Computed values

zinc-blende SiGe by r2SCAN -> volume 21.3 A^3/atom
PtAl2 [I4/mmm] by PET-OMat-S (machine-learned potential) -> volume 15.3 A^3/atom; vs expt.: PtAl2 (Fm-3m): volume 17.20 Å³/atom (diffraction)
PdCuNiSn [F-43m] by PET-OMat-S (machine-learned potential) -> volume 14.8 A^3/atom
zinc tin nitride (ZnSnN2) [P2_1/c] by SevenNet-l3i5 (machine-learned potential) -> volume 14.6 A^3/atom
calcium orthosilicate (Ca2SiO4) [P2_1/c] by PBE+D3(BJ) -> volume 13.6 A^3/atom; vs expt.: volume 12.32 Å³/atom (diffraction)
HfSn2 [P6_222], +2.4% biaxial strain in the (0001) plane by PET-OMat-S (machine-learned potential) -> volume 23.6 A^3/atom
Ti2Pt3Se10 [P-3m1], -2.4% biaxial strain in the (0001) plane by GFN1-xTB (tight binding) -> volume 18.3 A^3/atom
La2YScO6 [P3m1] by PBEsol -> volume 14.0 A^3/atom
TiSnSi2O8 [P3], at 4 GPa by PET-OMat-S (machine-learned potential) -> volume 17.6 A^3/atom
NbSSe [P-6m2], +0.75% biaxial strain in the (0001) plane by GFN1-xTB (tight binding) -> volume 16.5 A^3/atom
ZrTi3O8 [Cmmm] by GFN1-xTB (tight binding) -> volume 9.8 A^3/atom
B2 NiAl [Pm-3m], -3% biaxial strain in the (110) plane by EAM (force field) -> volume 10.9 A^3/atom; vs expt.: unstrained NiAl (Pm-3m): volume 11.96 Å³/atom (diffraction)
SnSi2CGe2 [P3m1], +1% biaxial strain in the (0001) plane by LDA -> volume 19.0 A^3/atom
B20 CoSi [P213] by GFN1-xTB (tight binding) -> volume 11.5 A^3/atom
Ti4C3N [Pm-3m], +1.6% biaxial strain in the (001) plane by PET-MAD-S 1.6 (machine-learned potential) -> volume 10.3 A^3/atom
W3MoO12 [Amm2], -1% uniaxial strain along [100] by PET-MAD-S 1.6 (machine-learned potential) -> volume 14.0 A^3/atom
CGe2Si7 [R3m] by PBE -> volume 19.0 A^3/atom
ScN [P63/mmc] by PBE -> volume 13.5 A^3/atom; vs expt.: ScN (Fm-3m): volume 11.46 Å³/atom (diffraction)
Cu2AuBi [F-43m] by PET-MAD-S 1.6 (machine-learned potential) -> volume 17.9 A^3/atom
PtPdTe4 [P2_1/c] by r2SCAN -> volume 24.6 A^3/atom
Y2InN3 [P-3m1] by PET-OMat-S (machine-learned potential) -> volume 14.2 A^3/atom
RbBiO2 [C2/c] by PET-OMAD-S (machine-learned potential) -> volume 21.0 A^3/atom
NiAs-type manganese monoantimonide by SevenNet-0 (machine-learned potential) -> volume 20.3 A^3/atom; vs expt.: volume 21.26 Å³/atom (diffraction)
GeSi3 [R-3m] by LDA -> volume 20.3 A^3/atom